First-principles data

When CaCo2Zn9 intermetallic [P6/mmm] is calculated with GGA-PBEsol (remark: doubtful: the average over energy may be far from the value at the Fermi level itself, and can even change the other way), the density of states within about 0.4 eV of the Fermi level is 0.537 states/eV per atom.
When cubic perovskite CsHgF3 [Pm-3m] is calculated with GW (G0W0 from PBEsol), the calculated band gap is 2.51 eV.
As measured, AlN (P63mc) has a longitudinal speed of sound of 10.72 km/s (typical polycrystalline ceramic, density 3.23 g/cm3), a transverse speed of sound of 6360 m/s and a Debye temperature of 1150 K (wurtzite). When wurtzite AlN [P6_3mc] is calculated with PW91, the longitudinal speed of sound in a polycrystal is 10.58 km/s, the transverse speed of sound in a polycrystal is 6.183 km/s and the elastic Debye temperature is 928.7 K.
When Ti2Ag intermetallic [I4/mmm] (at 1.5 GPa) is calculated with EAM (force field), the volume is 17.6 Å³ per atom.
When InGaPSb [R3m] is calculated with GGA-PBE, the bulk modulus is 51 GPa.
We ran GGA-PBEsol on the zirconium titanium oxide ZrTiO4 [Pmn2_1] and found that its volume is 18.7 Å³ per atom.
When Ga3AlAs3Sb [Amm2] is calculated with PET-OMAD-S+D3(BJ) (machine-learned potential), the volume is 23.4 Å³ per atom.
We ran r²SCAN on a 2D sheet of rhenium molybdenum sulfide ReMoS4 (on the lattice of ReMoSe4) and found that its net moment is 0.10 μB per atom.
We ran PET-MAD-S 1.6 (machine-learned potential) on the molybdenum cobalt nickel silicide Mo2Co2NiSi4 [P3m1] (+3% biaxial strain in the (0001) plane) and found that its energy relative to the unstrained cell is 24.88 meV/atom and its mean in-plane stress, positive in tension is 9.418 GPa.
As measured, MnSe (Fm-3m) has a volume of 20.66 Å³/atom (diffraction). When MnSe [Fm-3m] is calculated with r²SCAN (remark: not the ground state), the volume is 20.5 Å³ per atom.
When CoHgAsBr [P3m1] is calculated with LDA, the energy of formation is -0.13 eV per atom.
We ran GGA-PBEsol on Pb4Se3Te [C2/m] (+1.5% biaxial strain in the (100) plane) and found that its energy relative to the unstrained cell is 2.719 meV/atom and its mean in-plane stress, positive in tension is 0.986 GPa.